| compound | space group | system | functional | remark | result | experimental value |
|---|---|---|---|---|---|---|
| Nb2Ga3Si | Fddd | - | SevenNet-0 (machine-learned potential) | - | lowest optical phonon at the zone centre (negative if imaginary) 75.07 cm⁻¹ | - |
| Ta3Ag | Pm-3n | - | OFR2 | - | density of states within about 0.2 eV of the Fermi level 1.455 states/eV per atom | - |
| C15 Ni2Pu | Fd-3m, No. 227 | - | HSEsol | - | density of states within about 0.2 eV of the Fermi level 0.628 states/eV per atom; spin polarisation near the Fermi level 78.06 %; largest spin moment on one atom 5.008 μB | - |
| KYS2 | R-3m | on the lattice of KLaS2 | DFT-r2SCAN | - | electron effective mass 0.71 electron masses | - |
| tetragonal Au3Hf5 | P4/mmm, No. 123 | - | BEEF-vdW | - | density of states within about 0.2 eV of the Fermi level 0.738 states/eV per atom | - |
| rhombohedral FeRb2Se2O6 | R-3m, No. 166 | - | DFT-r2SCAN | - | volume 16.0 Å³ per atom | - |
| cubic NiLuLiSi | F-43m, No. 216 | on the lattice of LiScNiSi | DFT (LDA) | - | magnetic moment 0.00 μB per atom | - |
| trigonal Al3Cu2Rh | P-3m1, No. 164 | - | BEEF-vdW | - | calculated band gap 0.00 eV | - |
| orthorhombic Zn2Mg3S2Te3 | Imm2, No. 44 | - | DFT-HSE06 | - | calculated smallest direct gap 2.428 eV | - |
| cubic SiBr4 | I-43m, No. 217 | at 1 GPa | r2SCAN+D3(BJ) | - | volume 34.4 Å³ per atom | SiBr4 (P21/c) at ambient pressure: volume = 33.91 Å³/atom (147 K, diffraction) |
| tetragonal Pt2Ag7 | I4/mmm, No. 139 | - | EAM (force field) | - | shear modulus (Hill average) 38.80 GPa; Young's modulus (Hill average) 105.0 GPa; elastic constant C11 221.3 GPa; elastic constant C12 76.89 GPa; elastic constant C13 99.00 GPa; elastic constant C33 121.2 GPa | - |
| cubic NiFe7 | Fm-3m, No. 225 | - | SevenNet-l3i5 (machine-learned potential) | not the ground state | volume 11.6 Å³ per atom | - |
| Heusler GaCo2Fe | - | +1.6% biaxial strain in the (001) plane, other dimensions held | DFT-PBEsol | - | density of states within about 0.2 eV of the Fermi level 0.296 states/eV per atom; mean Fermi velocity 5.794 10⁵ m/s; spin polarisation near the Fermi level 49.49 %; largest spin moment on one atom 2.748 μB; energy relative to the unstrained cell 7.505 meV/atom; mean in-plane stress, positive in tension 6.890 GPa | - |
| tetragonal Cu4SrSb4 | I4/m, No. 87 | - | DFT-PBEsol | - | density of states within about 0.2 eV of the Fermi level 0.310 states/eV per atom; shear modulus (Hill average) 17.21 GPa; Young's modulus (Hill average) 46.91 GPa; elastic constant C11 88.14 GPa; elastic constant C12 25.52 GPa; elastic constant C13 46.74 GPa | - |
| VCu3 | Fm-3m | - | N12 | - | transverse speed of sound in a polycrystal 2.656 km/s; elastic Debye temperature 387.4 K | - |
| rhombohedral InSCl | R3m, No. 160 | - | rev-vdW-DF2 | - | elastic constant C33 28.79 GPa; elastic constant C44 4.75 GPa; Poisson's ratio (Hill average) 0.320 | - |